First-principles data

crystal & space group & lab value & functional & remark & result \\
\hline
beta-MgMoO4 & C2/m & band gap 4.97 eV (single crystal, optical absorption edge) & G0W0 with the Bethe-Salpeter equation (from r2SCAN) & - & computed optical band gap (G0W0-BSE) 4.19 eV; lowest direct exciton energy (G0W0+BSE) 4.23 eV; computed excitonic binding energy entering the optical bandgap 2.31 eV \\
CsSnSbTe3 & P21/m & - & G0W0 with the Wannier-Mott model (from r2SCAN) & with the binding by the Wannier-Mott model & computed optical band gap (G0W0-BSE) 1.30 eV; lowest direct exciton energy (G0W0+BSE) 1.34 eV \\
tetragonal YPO4 & - & optical gap 8.55 eV (powder, 7 K, exciton peak in VUV luminescence excitation spectrum) & G0W0 with the Bethe-Salpeter equation (from r2SCAN) & - & computed optical band gap (G0W0-BSE) 8.14 eV; lowest direct exciton energy (G0W0+BSE) 8.18 eV; computed excitonic binding energy entering the optical bandgap 1.11 eV \\
monoclinic BaAl4Se7 & Pc & - & G0W0 with the Bethe-Salpeter equation (from r2SCAN) & - & computed optical band gap (G0W0-BSE) 4.05 eV; lowest direct exciton energy (G0W0+BSE) 4.06 eV; computed excitonic binding energy entering the optical bandgap 0.24 eV \\
BaCdS2 & Pnma & - & G0W0 with the Wannier-Mott model (from r2SCAN) & with the binding by the Wannier-Mott model & computed optical band gap (G0W0-BSE) 2.94 eV; lowest direct exciton energy (G0W0+BSE) 2.94 eV \\
trigonal CaBeO2 & P3121 & - & G0W0 with the Bethe-Salpeter equation (from r2SCAN) & estimated for the indirect exciton, with the direct one at 7.43 eV & computed optical band gap (G0W0-BSE) 7.20 eV \\
Li4Ca(BO3)2 & Pnnm & - & G0W0 with the Bethe-Salpeter equation (from r2SCAN) & - & computed optical band gap (G0W0-BSE) 7.05 eV; lowest direct exciton energy (G0W0+BSE) 7.05 eV; computed excitonic binding energy entering the optical bandgap 1.16 eV \\
Hf3SnO8 & P2 & - & G0W0 with the Bethe-Salpeter equation (from r2SCAN) & estimated for the indirect exciton, with the direct one at 5.58 eV & computed optical band gap (G0W0-BSE) 5.44 eV \\
orthorhombic Zr3WN6 & Cmc21 & - & G0W0 with the Bethe-Salpeter equation (from r2SCAN) & estimated for the indirect exciton, with the direct one at 2.66 eV & computed optical band gap (G0W0-BSE) 2.34 eV \\
normal spinel MgAl2O4 & - & - & G0W0 with the Bethe-Salpeter equation (from r2SCAN) & - & computed optical band gap (G0W0-BSE) 8.17 eV; lowest direct exciton energy (G0W0+BSE) 8.17 eV; computed excitonic binding energy entering the optical bandgap 0.57 eV \\
BaIn2C2 & P-3m1 & - & G0W0 with the Wannier-Mott model (from r2SCAN) & with the binding by the Wannier-Mott model & computed optical band gap (G0W0-BSE) 0.40 eV; lowest direct exciton energy (G0W0+BSE) 0.40 eV \\
triclinic C20H4B2F10 & P-1 & - & G0W0 with the Bethe-Salpeter equation (from r2SCAN) & - & computed optical band gap (G0W0-BSE) 3.01 eV; lowest direct exciton energy (G0W0+BSE) 3.01 eV; computed excitonic binding energy entering the optical bandgap 1.11 eV; first singlet exciton binding energy using G0W0 levels 1.11 eV \\
tetragonal Zn2SeS & P-4m2 & - & G0W0 with the Wannier-Mott model (from r2SCAN) & with the binding by the Wannier-Mott model & computed optical band gap (G0W0-BSE) 2.96 eV; lowest direct exciton energy (G0W0+BSE) 2.96 eV \\
monoclinic MgAl10O16 & P2/m & - & G0W0 with the Bethe-Salpeter equation (from r2SCAN) & - & computed optical band gap (G0W0-BSE) 7.01 eV; computed excitonic binding energy entering the optical bandgap 0.55 eV \\
RbGeBr3 & Pna21 & RbGeBr3 (perovskite): band gap 2.74 eV & G0W0 with the Bethe-Salpeter equation (from r2SCAN) & - & computed optical band gap (G0W0-BSE) 3.17 eV; lowest direct exciton energy (G0W0+BSE) 3.17 eV; computed excitonic binding energy entering the optical bandgap 0.31 eV \\
rhombohedral Li2ZrTeO6 & R3 & band gap 4.06 eV & G0W0 with the Bethe-Salpeter equation (from r2SCAN) & estimated for the indirect exciton, with the direct one at 5.15 eV & computed optical band gap (G0W0-BSE) 4.82 eV \\